Calculated properties

formula	space group	case	method	remark	result	measured
Al<sub>6</sub>CuAg<sub>2</sub>NiCo<sub>2</sub>	Pmm2	-	MACE-MPA-0 (machine-learned potential)	without LO-TO splitting	highest optical phonon frequency at Γ 344 cm^-1	-
NbZrO<sub>4</sub>	R-3m	under uniaxial strain of -1.5% in the [11-20] direction	PET-OMat-S (machine-learned potential)	-	V/N 10.9 Å³/atom	-
wurtzite BP	P6<sub>3</sub>mc	-	optB88-vdW	-	Voigt–Reuss–Hill shear modulus 163.8 GPa; Young's modulus E in the Hill approximation 365.8 GPa; relative energy E<sub>rel</sub> (reference: P63/mmc structure) -369.9 meV per atom; ν<sub>H</sub> 0.116; empirical-model Hv 24.74 GPa	BP (F-43m): shear modulus = 157 GPa (polycrystal, derived from nanoindentation modulus and X-ray bulk modulus), Young's modulus = 362 GPa (polycrystal, nanoindentation), Poisson's ratio = 0.15 (polycrystal, derived from nanoindentation modulus and X-ray bulk modulus), Vickers hardness = 29 GPa (polycrystal, load 4 N, Vickers)
CuFe<sub>5</sub>O<sub>8</sub>	R-3m	-	PBE	not the ground state	V/N 10.8 Å³/atom	-
TiSn3Te8	R-3m	-	SevenNet-0 (machine-learned potential)	-	bulk modulus B 12 GPa	-
cubic double perovskite NbYBa<sub>2</sub>O<sub>6</sub>	-	+1.5% (001) biaxial strain	PBEsol	-	computed energy gap 2.91 eV	unstrained NbYBa2O6 (Fm-3m): band gap = 3.8 eV (powder, diffuse reflectance)
CoPdOS	R3m	-2% (11-20) biaxial strain	LAK	-	average v<sub>F</sub> 5.568 10⁵ m/s; strain energy 11.80 meV per atom; average in-plane stress (σ<sub>xx</sub> + σ<sub>yy</sub>)/2 (tensile > 0) -6.989 GPa	-
ordered InTe<sub>0.5</sub>S<sub>0.5</sub>	Fmmm	+3% (010) biaxial strain	SevenNet-l3i5 (machine-learned potential)	-	strain energy 6.367 meV per atom; average in-plane stress (σ<sub>xx</sub> + σ<sub>yy</sub>)/2 (tensile > 0) 1.058 GPa	-
wurtzite MgTe	P63mc	+2% biaxial strain in the (0001) plane, other dimensions held	LDA	-	strain energy 6.660 meV per atom; average in-plane stress (σ<sub>xx</sub> + σ<sub>yy</sub>)/2 (tensile > 0) 1.626 GPa	-
SnAg<sub>2</sub>Au	P-6m2	-	PBEsol	-	E<sub>form</sub> 0.06 eV/atom	-
CrB-type AlZr	Cmcm	-	r2SCAN	-	D(E) averaged from about 0.2 eV below to about 0.2 eV above E<sub>F</sub> 0.596 states/eV per atom; average v<sub>F</sub> 4.541 10⁵ m/s; m.p. 1696 K	-
NbWTa<sub>4</sub>C<sub>6</sub>	P3m1	-	PET-OMAD-S (machine-learned potential)	-	elastic stiffness coefficient c<sub>44</sub> 199.4 GPa	-
SnAs<sub>2</sub>Se<sub>4</sub>	-	nanosheet, using the SnSc<sub>2</sub>Se<sub>4</sub> cell parameters	HSE06	doubtful	VBM depth below vacuum 5.04 eV	-
zinc-blende GaN	F-43m	-	PBE	-	average high-frequency dielectric constant 5.870	electronic permittivity = 5.35 (zinc blende, single crystal, 300 K)
Se<sub>3</sub>Cl<sub>2</sub>	P2<sub>1</sub>/c	under uniaxial strain of -2.4% in the [100] direction	SCAN	-	computed energy gap 1.81 eV	-
Sc<sub>2</sub>O<sub>2</sub>Te	I4/mmm	-	SevenNet-l3i5 (machine-learned potential)	-	lowest optical-branch frequency at the BZ center (negative for an imaginary mode) -45.21 cm^-1	-
L11 CuPt	-	under uniaxial strain of +2% in the [0001] direction	LDA (VWN)	-	computed energy gap 0.00 eV	-
Cd5Se2Te3	Cm	-	HSE06@PBE	-	computed lowest direct band-gap energy E<sub>dir</sub> 1.071 eV	-
PdFe<sub>7</sub>B<sub>4</sub>	Amm2	under 2.5 GPa	PBE	-	D(E) averaged from about 0.4 eV below to about 0.4 eV above E<sub>F</sub> 0.712 states/eV per atom; spin polarization near the Fermi level -22.04 %; largest local magnetic moment (spin contribution) 2.157 μ_B	-
ordered Si<sub>0.5</sub>Ge<sub>0.25</sub>Sn<sub>0.25</sub>	Pm	+4.5% biaxial strain parallel to (010), zero out-of-plane strain	PBEsol	-	computed energy gap 0.00 eV	-
MoWO<sub>5</sub>	Amm2	+3.6% biaxial strain parallel to (001), zero out-of-plane strain	revTPSS	-	D(E) averaged from about 0.2 eV below to about 0.2 eV above E<sub>F</sub> 0.408 states/eV per atom	-
Al<sub>5</sub>GaP<sub>3</sub>As<sub>3</sub>	Cm	-	PET-MAD-S 1.6 (machine-learned potential)	-	V/N 21.7 Å³/atom	-
TaAlO<sub>4</sub>	I4<sub>1</sub>md	-	LAK	-	computed lowest direct band-gap energy E<sub>dir</sub> 3.386 eV	-
Li4Zn2SiGeO8	Pm	-	PBEsol	-	computed energy gap 3.46 eV	-